DFT results

Compound; Space group; System; experiment; Functional; Result
Li2HfN2; P-3m1; -; -; r2SCAN; "DOS effective mass of electrons m_de 2.859 m₀; m*_e along the lightest axis 0.524 m₀; m*_e along the heaviest axis 4.361 m₀; energy separation to the next conduction band at the CBM 2.87 eV; hole DOS mass 1.39 m₀; minimum eigenvalue of the hole effective-mass tensor 0.421 m₀"
InPO4; I4_1/amd; -; -; a calculation of effective masses (r2SCAN on HSE06's structure, without spin-orbit coupling); "minimum eigenvalue of the hole effective-mass tensor 2.74 m₀; hole effective mass in the heaviest direction 8.12 m₀; separation ΔE between the top valence band and the next lower band at the hole band edge 0.06 eV; minimum energy separation to the next conduction band for states near the CBM 1.66 eV; smallest energy separation to the next band among states near the valence band maximum 0.05 eV"
UO2F2; R-3m; -; -; r2SCAN+rVV10 with independent particles and HSE06's gap, at long wavelengths; "independent-particle birefringence Δn in the long-wavelength limit 0.303; independent-particle refractive index in the long-wavelength limit 1.68"
RhSn2; I4/mcm; compare: structure; volume 19.25 Å³/atom (diffraction); PBE; "V_atom (PBE) 20.25 Å³/atom; formation energy (DFT-PBE) -0.383 eV atom⁻¹"
PrTeBr; P4/nmm; -; -; r2SCAN+rVV10; heat of formation -1.92 eV atom⁻¹
LiMg3Ge; P4/nmm; -; -; r2SCAN; volume per atom 21.7 Å³/atom
Ba4Mo8N17; P312; -; -; PBEsol; "mass density 5.50 g/cc; total density of states (TDOS) at E_F 0.22 per eV per atom"
PbV2O6; P-3; -; -; r2SCAN; "DOS effective mass of electrons m_de 3.94 m₀; m*_e along the lightest axis 1.21 m₀; m*_e along the heaviest axis 2.67 m₀; energy separation to the next conduction band at the CBM 0.46 eV; hole DOS mass 1.32 m₀; minimum eigenvalue of the hole effective-mass tensor 1.23 m₀"
ThCo2B2; I4/mmm; -; -; r2SCAN; "E_hull (compound itself excluded from the hull) -57 meV per atom; total density of states (TDOS) at E_F 0.33 per eV per atom"
SrCa2CdO4; Cmmm; -; -; HSE06; theoretical minimum direct band gap 4.56 eV
Heusler YAu2In; -; -; -; r2SCAN; "mass density 11.82 g/cc; E_hull (compound itself excluded from the hull) -10 meV per atom; cohesion energy 4.12 eV atom⁻¹; total density of states (TDOS) at E_F 0.39 per eV per atom"
LaNb6S8; P-3; -; -; r2SCAN+rVV10; volume per atom 17.8 Å³/atom
Zr2Nb3Al; P6_3/mmc; -; -; PBEsol; heat of formation -0.14 eV atom⁻¹
YZr2; P6/mmm; -; -; r2SCAN; net magnetic moment μ 0.00 μ_B/atom
Rb2BeTiO4; Cm; -; -; r2SCAN+rVV10; volume per atom 14.9 Å³/atom
GeF2; P2_12_12_1; -; -; r2SCAN+D4; net magnetic moment μ 0.00 μ_B/atom